Crystal, Symmetry, Case, Functional, Remark, Calculated band gap [eV], expt.
Zn2TiO4, P4122, -, DFT-HSE06, -, 4.21, "Zn2TiO4 (cubic inverse spinel, Fd-3m): optical gap = 3.44 eV (direct Tauc plot, phase assigned within multiphase powder, diffuse reflectance Tauc plot)"
Li2TeF6, "P-31m, #162", "P-31m site ordering, fraction of unlike pairs = 67%", DFT-HSE06, -, 5.49, -
Ba2InBi5, "I4mm, #107", [110] axis strained uniaxially by -3.6%, HSE03+SOC, -, 0.00, -
Ba4TaNbO9, "P3c1, #158", -, DFT-HSE06, -, 5.10, -
ordered PtSe1.6Te0.4, "P3m1, #156", -, DFT-HSE06, -, 0.00, -
Ba2YAgO4, "P4/mmm, #123", -, mTASK, -, 3.91, -
Sr2Nb2O7, "Cmc21, #36", -, DFT-HSE06, -, 4.17, band gap = 3.9 eV (layered perovskite)
In3PAs2, Cm, -, DFT-HSE06, -, 0.62, "In3PAs2 (alloy, F-43m): band gap = 0.7 eV (0 K, transmission edge and photoluminescence)"
Sr4Au4AsPBi2, P3m1, on the lattice of Sr4Ag4AsPBi2, DFT-PBEsol, -, 0.00, -
sanmartinite (ZnWO4), -, at the lattice parameters of MnWO4, DFT-PBEsol, -, 2.83, -
CoPdNi4, "C2/m, #12", "+3% [100] uniaxial strain, lateral dimensions fixed", DFT-HSE06, -, 0.00, -
Zr2FeIn3, "P63/mmc, #194", -, DFT-HSE06, not the ground state, 0.00, -
corundum-type In2O3, "R-3c, #167", "[0001], [1-100] shear strain component = +0.75%", WC, -, 1.12, "unstrained In2O3 (rhombohedral (corundum-type), from the matched diffraction card and hexagonal indexing, R-3c): optical gap = 3.08 eV (powder, UV-visible absorption)"
Nb4Ga3, P6/mmm, -, SG4, -, 0.00, -
TiZrPtS6, "P3m1, #156", -, rev-vdW-DF2, doubtful: the gap is so narrow that the bands may be crossed or inverted, 0.11, -
antipolar orthorhombic ZrO2, -, "[010], [001] shear strain component = +3%", TPSSh, -, 4.78, unstrained ZrO2 (phase not stated): band gap = 5.68 eV
Ag, "Fm-3m, #225", "(110) biaxial strain, ε = +0.75%", DFT-r2SCAN, -, 0.00, "unstrained Ag (Fm-3m): band gap = 0 eV (a metal, no gap)"
Sn3Zr2SSe9, "P3m1, #156", -, HSE06+D3, -, 0.96, -
CoPtAl2, "P21, #4", [100] axis strained uniaxially by -0.75%, PBEsol+DMFT, -, 0.00, -
NaSeO2F, P21/m, -, DFT-r2SCAN, -, 3.96, -
LuHI2, P63/mmc, "+1.6% uniaxial strain along [11-20], other dimensions held", ωB97X, -, 8.08, -
RuOCl2, "Immm, #71", -, r2SCAN+D3(BJ), -, 0.00, -
pyrite-type PbO2, Pa-3, -1% biaxial strain in the (001) plane, DFT-PBEsol, -, 0.00, "unstrained PbO2 (β, P42/mnm): optical gap = 1.7 eV"
B2AsN, "P-4m2, #115", -, DFT-HSE06, -, 0.96, -